Calculated properties

YPtP in P-6m2 / PBEsol / calculated band-gap energy: 0.00 eV
FeRh$_5$Ga$_4$ in P4/mmm, tetragonal / r²SCAN / magnetization M: 0.43 μB per atom
Mg3YPd4 in P4/mmm, Lu substituting for Y, 1 in 4 / r²SCAN / unit cell dimension a: 4.632 angstrom / c lattice constant: 6.411 angstrom / average distance from the dopant site to its 14 nearest neighbors: 3.017 angstrom / ΔV$_{atom}$/V$_{atom}$: -0.566 %
EuBi$_2$O$_4$Cl in P4/mmm, tetragonal / HSE12 / highest spin magnetic moment among all atomic sites: 5.983 μB
KPbF2Br in Cmcm, (100) surface, 8.9 Å film / HSE06 / calculated lowest direct band-gap energy E$_{dir}$: 5.000 eV
Zn$_2$TaN$_3$ (100) surface in Cmc2$_1$, orthorhombic, 4.9 Å thick layer / PBEsol / ionisation energy: 5.56 eV
Zr$_2$Ti$_2$NbN$_5$ in R3m, rhombohedral, neutral antisite Nb on the Ti sublattice (Nb$_\text{Ti}$) (site 2 of 2), simulation box of 40 atoms / HSE06 (remark: doubtful: the cells may differ in a second way, such as a distortion that only some of them made, so their differences needn't come from the stated change) / electronic DOS in a window of about ±0.4 eV centered on the Fermi energy: 0.309 states/eV per atom
TiCu$_3$S$_4$ in I$\bar{4}$2m, tetragonal, neutral Cu vacancy defect (Vac$_\text{Cu}$) (site 2 of 2), simulation box of 32 atoms / optPBE-vdW / electronic DOS in a window of about ±0.4 eV centered on the Fermi energy: 0.765 states/eV per atom
TiSn$_3$S$_7$Se in Pm, monoclinic / HSE06+D3 / calculated band-gap energy: 0.90 eV
Co$_4$Ni$_3$Cu$_3$ in P3m1, trigonal, Al incorporated on the Co sublattice (Al$_\text{Co}$) (site 3 of 4), x_Al = 25% / PBEsol / unit cell dimension a: 2.516 angstrom / c lattice constant: 19.98 angstrom / average distance from the dopant site to its 12 nearest neighbors: 2.462 angstrom / ΔV$_{atom}$/V$_{atom}$: 2.559 %
BaYPd$_2$Ga$_2$ (11$\bar{2}$0) surface in P$\bar{3}$m1, trigonal, 9.0 Å thick layer / HISS / work function: 3.18 eV
Ta$_7$V$_6$ in R$\bar{3}$m, rhombohedral / PET-MAD-S 1.6 (machine-learned potential) / G$_{VRH}$: 72.27 GPa / polycrystalline Young's modulus (Hill): 188.9 GPa / elastic stiffness coefficient c$_{11}$: 255.6 GPa / elastic stiffness coefficient c$_{12}$: 120.9 GPa / elastic stiffness coefficient c$_{13}$: 113.0 GPa / elastic stiffness coefficient c$_{33}$: 263.1 GPa
Cs$_2$SbOF$_5$ (100) surface in I4mm, tetragonal, 6.3 Å thick layer / HSE06 / calculated lowest direct band-gap energy E$_{dir}$: 5.277 eV
BaNi$_4$O$_8$ in R$\bar{3}$m, rhombohedral, Mn incorporated on the Ni sublattice (Mn$_\text{Ni}$) (site 1 of 2), 1 out of 8 / HSE06 (remark: doubtful: the cells may differ in a second way, such as a distortion that only some of them made, so their differences needn't come from the stated change) / electronic DOS in a window of about ±0.4 eV centered on the Fermi energy: 0.004 states/eV per atom
In$_3$AsSb$_2$ in P3m1, trigonal / r²SCAN / unit cell dimension a: 4.535 angstrom / c lattice constant: 22.22 angstrom
ZrNbV$_4$ in F$\bar{4}$3m, cubic, Hf incorporated on the Zr sublattice (Hf$_\text{Zr}$), 1 out of 4 / LAK / electronic DOS in a window of about ±0.4 eV centered on the Fermi energy: 1.662 states/eV per atom
CuAl$_2$Se$_4$ (101) surface in I$\bar{4}$2m, tetragonal, 4.8 Å thick layer / HSE06 / electronic DOS in a window of about ±0.2 eV centered on the Fermi energy: 0.779 states/eV per atom
Bi$_3$InTe$_6$ (010) surface in Cmc2$_1$, orthorhombic, 7.6 Å thick layer / SCAN+rVV10 / ionisation energy: 5.29 eV
SnS$_2$ in R$\bar{3}$m, rhombohedral, Y incorporated on the Sn sublattice (Y$_\text{Sn}$) (site 1 of 2), 1 out of 12 / HSEsol / calculated maximum bandgap in the neighbourhood of the Fermi energy: 1.860 eV / calculated energy of the lowest unoccupied state relative to the highest occupied state: 0.000 eV [experiment: undoped SnS2 (P-3m1): band gap 2.14 eV (300 K, optical absorption)]
Ba$_2$NiTe$_4$O$_{10}$Cl$_2$ in P$\bar{1}$, triclinic, neutral O vacancy defect (Vac$_\text{O}$) (site 1 of 5), simulation box of 38 atoms / r²SCAN / net spin magnetization integrated over the cell: 4 μB / highest spin magnetic moment among all atomic sites: 1.647 μB
LiCu2Si in Fm-3m / optB86b-vdW / electronic DOS in a window of about ±0.4 eV centered on the Fermi energy: 0.215 states/eV per atom
Y$_5$HfP$_6$ in C2/m, monoclinic, As incorporated on the P sublattice (As$_\text{P}$) (site 1 of 2), 1 out of 18 / HSE03 / electronic DOS in a window of about ±0.4 eV centered on the Fermi energy: 0.157 states/eV per atom
Cu$_6$SnO$_8$ in Fm$\bar{3}$m, cubic, neutral Sn self-interstitial (Sn$_\text{i}$), simulation box of 30 atoms / r²SCAN / electronic DOS in a window of about ±0.4 eV centered on the Fermi energy: 0.473 states/eV per atom
SrAg$_2$S$_2$ in I4$_1$/amd, tetragonal, neutral Ag vacancy defect (Vac$_\text{Ag}$), 30-atom supercell, referenced to the pure elements / rVV10 (remark: doubtful: it includes the strain energy of another functional's geometry) / formation energy E$_f$: 1.02 eV
CdIn$_4$P$_4$S in R3m, rhombohedral, Ge incorporated on the In sublattice (Ge$_\text{In}$) (site 4 of 4), 1 out of 16 / r²SCAN (remark: doubtful: the moment doesn't fit the electron count, so bands are partly filled on this k-mesh) / calculated maximum bandgap in the neighbourhood of the Fermi energy: 0.513 eV / calculated energy of the lowest unoccupied state relative to the highest occupied state: 0.000 eV
Sc$_2$HfB$_6$ in P6/mmm, hexagonal, neutral B self-interstitial (B$_\text{i}$), 27-atom supercell, referenced to the pure elements / PBEsol / formation energy E$_f$: 4.11 eV
Ni$_5$GeSi in P4/mmm, tetragonal, Zn incorporated on the Ge sublattice (Zn$_\text{Ge}$), 1 out of 4 / PBEsol / electronic DOS in a window of about ±0.4 eV centered on the Fermi energy: 0.806 states/eV per atom
TaMo$_2$CrN$_2$ in P4mm, tetragonal / r²SCAN (remark: doubtful) / electronic DOS in a window of about ±0.4 eV centered on the Fermi energy: 0.372 states/eV per atom / spin polarization near the Fermi level: 17.17 % / highest spin magnetic moment among all atomic sites: 2.478 μB
TiTaSn$_4$ in I4/mcm, tetragonal, vanadium incorporated on the Ta sublattice, 1 out of 4 / HSE06 / electronic DOS in a window of about ±0.4 eV centered on the Fermi energy: 0.417 states/eV per atom
Cr$_4$Ru$_8$BeSn$_3$ in Pm$\bar{3}$m, cubic / LDA (remark: not the ground state) / magnetization M: 0.39 μB per atom
PbCdSeTe in P1, Sn substituting for Pb (next to 3 Se), 1 in 9 / HSEsol / calculated maximum bandgap in the neighbourhood of the Fermi energy: 0.745 eV / calculated energy of the lowest unoccupied state relative to the highest occupied state: 0.745 eV
BaMg$_2$Ge$_2$, slab cut parallel to the (100) plane, thickness of about 9 Å, with substitution of the outermost Mg by Cd / PBEsol / work function: 3.41 eV